Computed values

1. cubic ReO3 (Pm-3m): BLYP+U (remark: without LO-TO splitting) maximum zone-center phonon frequency (no LO-TO splitting) 656 cm-1
2. Mg₃SeTe₂ (Imm2), (010) plane strained biaxially by +2.25%: GGA-PBEsol (remark: without LO-TO splitting) maximum zone-center phonon frequency (no LO-TO splitting) 274 cm-1
3. ordered Ba₀.₅Sr₀.₅ZrO₃ (Amm2), in the BaSrTi₂O₆ lattice: GGA-PBEsol (remark: without LO-TO splitting) maximum zone-center phonon frequency (no LO-TO splitting) 905 cm-1
4. Ba2SbVO6 (P4/mmm): PET-OMat-S (machine-learned potential) (remark: without LO-TO splitting) maximum zone-center phonon frequency (no LO-TO splitting) 580 cm-1
5. wurtzite beryllium selenide (P6₃mc): GGA-PBEsol (remark: without LO-TO splitting) maximum zone-center phonon frequency (no LO-TO splitting) 563 cm-1; vs measured: BeSe (F-43m): highest zone-centre phonon 501 cm⁻¹ (film, Raman scattering)
6. B2 CuZr: r²SCAN (remark: without LO-TO splitting) maximum zone-center phonon frequency (no LO-TO splitting) 155 cm-1
7. μ-Nb₇Fe₆: PET-OMat-S (machine-learned potential) (remark: without LO-TO splitting) maximum zone-center phonon frequency (no LO-TO splitting) 295 cm-1
8. SiBr₃ (disilicon hexabromide) (C2/m): DFT-LDA (remark: without LO-TO splitting) maximum zone-center phonon frequency (no LO-TO splitting) 550 cm-1
9. Mo2Se2TeS, sheet, +0.75% biaxial strain in its plane: GGA-PBE (remark: without LO-TO splitting) maximum zone-center phonon frequency (no LO-TO splitting) 330 cm-1
10. Li₂MnN₂ (lithium manganese nitride) (P3̄m1), under uniaxial strain of +0.75% in the [11̄00] direction: GGA-PBEsol (remark: without LO-TO splitting) maximum zone-center phonon frequency (no LO-TO splitting) 671 cm-1
11. D022 MoAl₃: GGA-PBE (remark: without LO-TO splitting) maximum zone-center phonon frequency (no LO-TO splitting) 368 cm-1
12. InB₄Ge (Pmmm): MACE-MPA-0 (machine-learned potential) (remark: without LO-TO splitting) maximum zone-center phonon frequency (no LO-TO splitting) 542 cm-1
13. cubic scandium(III) nitride: GGA-PBE (remark: without LO-TO splitting) maximum zone-center phonon frequency (no LO-TO splitting) 283 cm-1; vs measured: ScN (Fm-3m): highest zone-centre phonon 340.7 cm⁻¹ (film, spectroscopic ellipsometry)
14. Pb3ZrTi2O9 (Cmmm): MACE-MPA-0 (machine-learned potential) (remark: without LO-TO splitting) maximum zone-center phonon frequency (no LO-TO splitting) 797 cm-1
15. willemite-II Si3N4 (I-43d), -1% biaxial strain in the (111) plane: GGA-PBE (remark: without LO-TO splitting) maximum zone-center phonon frequency (no LO-TO splitting) 927 cm-1; vs measured: unstrained Si3N4 (beta, P63/m): highest zone-centre phonon 1045 cm⁻¹ (ceramic, 300 K, micro-Raman)
16. ordered CdS₀.₅Se₀.₅ (P6₃mc), in the Hg₂SSe lattice: SevenNet-l3i5 (machine-learned potential) (remark: without LO-TO splitting) maximum zone-center phonon frequency (no LO-TO splitting) 256 cm-1
17. CaF2-type nickel disilicide: PET-OMAD-S (machine-learned potential) (remark: without LO-TO splitting) maximum zone-center phonon frequency (no LO-TO splitting) 316 cm-1
18. antiperovskite Li₃OF: DFT-LDA (remark: without LO-TO splitting) maximum zone-center phonon frequency (no LO-TO splitting) 813 cm-1
19. HfGeO₄ (hafnium germanate) (P4̄2₁m): SevenNet-0 (machine-learned potential) (remark: without LO-TO splitting) maximum zone-center phonon frequency (no LO-TO splitting) 789 cm-1
20. Pb₂Ti₂P₃Cl₃ (P6̄m2): GGA-PBE (remark: without LO-TO splitting) maximum zone-center phonon frequency (no LO-TO splitting) 363 cm-1
21. MnSe (manganese monoselenide) (P6₃/mmc): SevenNet-0 (machine-learned potential) (remark: not the ground state; without LO-TO splitting) maximum zone-center phonon frequency (no LO-TO splitting) 188 cm-1
22. Hf2PdPtGeSi (Pmm2): PET-OMat-S (machine-learned potential) (remark: without LO-TO splitting) maximum zone-center phonon frequency (no LO-TO splitting) 277 cm-1
23. Li₂TaSbO₆ (R3): DFT-LDA (remark: without LO-TO splitting) maximum zone-center phonon frequency (no LO-TO splitting) 863 cm-1
24. GaSb (gallium(III) antimonide): RPBE (remark: without LO-TO splitting) maximum zone-center phonon frequency (no LO-TO splitting) 206 cm-1; vs measured: highest zone-centre phonon 226 cm⁻¹ (by Raman scattering, on a bulk sample)
25. Ag₂Cu₃ intermetallic (R3̄m): SevenNet-l3i5 (machine-learned potential) (remark: without LO-TO splitting) maximum zone-center phonon frequency (no LO-TO splitting) 247 cm-1
26. alpha-germanium(II) telluride (R3m), at 3 gigapascals: MACE-MPA-0 (machine-learned potential) (remark: doubtful; without LO-TO splitting) maximum zone-center phonon frequency (no LO-TO splitting) 41 cm-1; vs measured: GeTe (rhombohedral, R3m) at ambient pressure: highest zone-centre phonon 122 cm⁻¹ (A1 mode, Raman)
27. ordered Sn₀.₅Ge₀.₂₅Si₀.₂₅ (P3m1), at 4.5 gigapascals: PET-OMat-S (machine-learned potential) (remark: without LO-TO splitting) maximum zone-center phonon frequency (no LO-TO splitting) 350 cm-1
28. cubic perovskite rubidium triiodoplumbate: MACE-MPA-0+D3(BJ) (machine-learned potential) (remark: without LO-TO splitting) maximum zone-center phonon frequency (no LO-TO splitting) 78 cm-1
29. LiCa4GaAs4 (Cm), +2.4% uniaxial strain along [001], other dimensions held: PET-OMat-S (machine-learned potential) (remark: without LO-TO splitting) maximum zone-center phonon frequency (no LO-TO splitting) 450 cm-1
30. AlBN₂ (P3m1), (0001) plane strained biaxially by -1%: GGA-PBEsol (remark: without LO-TO splitting) maximum zone-center phonon frequency (no LO-TO splitting) 1021 cm-1
31. InGa₂Sb₃ (indium gallium antimonide) (I4̄m2): GGA-PBEsol (remark: without LO-TO splitting) maximum zone-center phonon frequency (no LO-TO splitting) 208 cm-1
32. HgSn4S5 (I4/mmm): SevenNet-l3i5 (machine-learned potential) (remark: without LO-TO splitting) maximum zone-center phonon frequency (no LO-TO splitting) 236 cm-1